DFT results

Ba3NiSb2O9 [P63mc] by HSEsol → calculated energy gap 2.58 eV
γ-Ge3N4 by SCAN → elastic stiffness constant C33 399 GPa, elastic stiffness constant C44 242 GPa, elastic stiffness constant C66 242 GPa
NdTe2 [P4/nmm, No. 129] by SCAN → length of lattice vector a 4.480 Å, cell parameter along the c axis 9.182 Å; vs experiment: a = 4.377, c = 9.06 Å (Cu2Sb type)
GdSi [Pnma, No. 62] by PBE0 → length of lattice vector a 7.955 Å, lattice parameter b 3.873 Å, cell parameter along the c axis 5.774 Å; vs experiment: a = 7.973, b = 3.858, c = 5.753 Å (diffraction, on the paper's own axes)
spinel Sn3N4 [Fd-3m, No. 227] by revPBE → calculated energy gap 0.11 eV; vs experiment: band gap 1.55 eV (γ, spinel)
LaNiC2 [Amm2] by vdW-DF2 → vL 5.59 km s⁻¹, speed of sound (shear) 3.17 km s⁻¹, T_Debye 422 K; vs experiment: Debye temperature 450 K (orthorhombic Amm2, ceramic, calorimetric, specific heat)
β-K2SO4-type Ba2SiO4 by r2SCAN+rVV10 → cell volume per atom 15.7 A^3/atom; vs experiment: volume 15.84 Å³/atom (diffraction)
half-Heusler TiCoSb by DFT (PBEsol) → ΔEf -0.71 eV atom⁻¹
A15 Cr3Si by revPBE+D3 → length of lattice vector a 4.447 Å; vs experiment: a = 4.56 Å (cubic)
Cu2CoSnS4 [I-42m, No. 121] by PBE0 → calculated energy gap 2.39 eV
monoclinic TlGaSe2 [C2/c] by r2SCANh → ΔEf -0.72 eV atom⁻¹
vysotskite (PdS) by DFT (PBEsol) → cell volume per atom 16.9 A^3/atom; vs experiment: volume 17.08 Å³/atom (diffraction)
defect chalcopyrite ZnGa2Se4 by rVV10 → ΔEf -0.61 eV atom⁻¹
C15 HfZn2 [Fd-3m] by BEEF-vdW → net spin moment 0.25 μB/atom
Tl2CdSnSe4 [I-42m] by rev-vdW-DF2 → calculated energy gap 0.59 eV; vs experiment: band gap 1.39 eV (optical)
Ba2YInTe5 [Cmc21], on the r2SCAN+rVV10 structure by LC-ωPBE → calculated min. direct gap 5.66 eV; vs experiment: band gap 1.36 eV (powder, diffuse reflectance)
BaNd2Ti3O10 [P2_1/m, No. 11] by HSE06+D3 (remark: it relaxed far from the starting structure) → clamped-ion dielectric permittivity ε(∞) 4.53
K2Ce(PO4)2 [I4_1/amd, No. 141] by DFT-LDA → cell volume per atom 15.4 A^3/atom; vs experiment: volume 15.86 Å³/atom (diffraction)
C14 HfMn2 [P63/mmc] by optB88-vdW → ΔEf -0.29 eV atom⁻¹; vs experiment: formation enthalpy -60.9 kJ/mol (powder, high-temperature direct synthesis calorimetry)
perovskite SmCrO3 by DFT (PBE) → length of lattice vector a 5.577 Å, lattice parameter b 7.677 Å, cell parameter along the c axis 5.362 Å; vs experiment: a = 3.812 Å (perovskite, cubic or pseudocubic cell, on the paper's own axes)
pyrite-type NiS2 by PBE0 → polycrystalline shear modulus G 67.3 GPa, E_iso 161 GPa, polycrystalline Poisson's ratio ν 0.199, elastic stiffness constant C11 180 GPa, elastic stiffness constant C12 43.7 GPa, elastic stiffness constant C13 43.7 GPa
Ni3Si [Pm-3m, No. 221] by rVV10 → K0 211 GPa
inverse spinel CoFe2O4 [Imma, No. 74] by BEEF-vdW → net spin moment 0.43 μB/atom; vs experiment: CoFe2O4 (spinel, Fd-3m): saturation moment per atom 0.529 μB (0 K)
chalcopyrite AgAlS2 [I-42d, No. 122] by revPBE → length of lattice vector a 5.808 Å, cell parameter along the c axis 10.561 Å; vs experiment: a = 5.7, c = 10.26 Å (chalcopyrite, 298 K)
RhSb3 [Im-3] by AM05 → K0 100 GPa; vs experiment: bulk modulus 95 GPa (skutterudite, powder, 298 K, Birch fit below 10 GPa, B0' fixed at 6, high-pressure XRD)
RbClO3 [R3m, No. 160] by MS2 (remark: without LO-TO splitting) → highest optical phonon frequency at Γ 915 cm-1
rock salt KBr by r2SCAN-L (remark: without LO-TO splitting) → highest optical phonon frequency at Γ 117 cm-1; vs experiment: KBr (Fm-3m): highest zone-centre phonon 115 cm⁻¹ (film, far-infrared transmission)
SbTeI [C2/m] by B3LYP (remark: it relaxed far from the starting structure) → length of lattice vector a 20.536 Å, lattice parameter b 4.410 Å, cell parameter along the c axis 12.503 Å, unit cell parameter beta 141.58 °; vs experiment: a = 13.698, b = 4.229, c = 9.191 Å (monoclinic, single crystal, single-crystal XRD, on the paper's own axes)
SmAlO3 [Pnma] by PBE0 → clamped-ion dielectric permittivity ε(∞) 3.91
perovskite KCoF3 by revTPSS → length of lattice vector a 4.077 Å; vs experiment: a = 4.07 Å
CuB2O4 [I-42d, No. 122] by HSEsol → static relative permittivity 5.7; vs experiment: static permittivity 5.3 (tetragonal, ceramic, 293 K, terahertz time domain spectroscopy)
monoclinic Cu2GeS3 [Cc, No. 9] by HSEsol → calculated min. direct gap 1.39 eV; vs experiment: band gap 1.59 eV (exciton photoluminescence)